First-principles data

With r2SCAN, we obtain for the (100) surface of PbCd4Te5 [Imm2] (4.6 Å film) a theoretical minimum direct band gap of 2.348 eV.
Calculations on a (1 0 0)-oriented surface of Sr2HfSnO6 (strontium hafnium tin oxide) [I4/m] (5.7 Å film) with LDA yield a theoretical minimum direct band gap of 3.107 eV.
With HSE06+D3(BJ), we obtain for Sn4PtS5Se5 [Cm] a theoretical minimum direct band gap of 1.528 eV.
With PBEsol, we obtain for a (1 0 0)-oriented surface of ordered GaAs0.5Sb0.5 [Pmn2_1] (4.2 Å film) a theoretical minimum direct band gap of 1.420 eV. Measurements on bulk GaAs0.5Sb0.5 (alloy, F-43m) find a band gap of 0.81 eV.
Calculations on a (11-20)-oriented surface of CuIrS2 (copper iridium sulfide) [R-3m] (14.3 Å film) with HSE06 yield a theoretical minimum direct band gap of 1.215 eV.
With HSE06+D3, we obtain for a 2D sheet of Hf2SnSe6 (hafnium tin selenide) [C2/m] (2 layers) a theoretical minimum direct band gap of 1.635 eV.
Calculations on InGaSe3 (indium gallium selenide) [Cc] with HSE06 yield a theoretical minimum direct band gap of 1.794 eV.
With r2SCAN, we obtain for a film with its surfaces parallel to the (11-20) planes of ScTlGeCl6 (about 10 Å thick (on the ordered crystal's own axes), with F for the outermost Cl) a theoretical minimum direct band gap of 3.401 eV.
With PBEsol, we obtain for ordered Ga0.2Al0.8P0.8As0.2 [Imm2] a theoretical minimum direct band gap of 1.219 eV.
Calculations on a (0 1 0)-oriented surface of BiNbO4 (bismuth niobium oxide) [C2/c] (5.6 Å film) with HISS+SOC yield a theoretical minimum direct band gap of 4.437 eV. As measured, bulk BiNbO4 (P-1) has a band gap of 3.36 eV (powder, diffuse reflectance).
With HSEsol, we obtain for ordered Sr0.5Ca0.5CrO4 [I-4m2] a theoretical minimum direct band gap of 3.892 eV and a directional harmonic mean hole mass ⟨1/mh*⟩⁻¹ of 4.780 m₀.
With HSE06+D3(BJ), we obtain for a 2D sheet of AsP [C2/m] (3 layers) a theoretical minimum direct band gap of 1.002 eV. Measurements on bulk P0.5As0.5 (alloy, Cmce) find a band gap of 0.26 eV (absorption edge from polarised infrared reflection).
Calculations on a (10-10)-oriented surface of CsBr (cesium bromide) [P6_3/mmc] (12.9 Å film) with HSE06 yield a theoretical minimum direct band gap of 4.815 eV. When bulk CsBr (Pm-3m) is measured, the band gap is 7.18 eV.
Calculations on a (0 0 1)-oriented surface of YGaF6 (yttrium gallium fluoride) [Fm-3m] (4.1 Å film) with HISS yield a theoretical minimum direct band gap of 7.471 eV.
With r2SCAN, we obtain for a (11-20)-oriented surface of KClF6 [R-3] (7.5 Å film) a theoretical minimum direct band gap of 3.413 eV.
Calculations on a (1 1 0)-oriented surface of MgCu2SiS2Se2 [Fmm2] (8.3 Å film) with HSE06 yield a theoretical minimum direct band gap of 1.960 eV.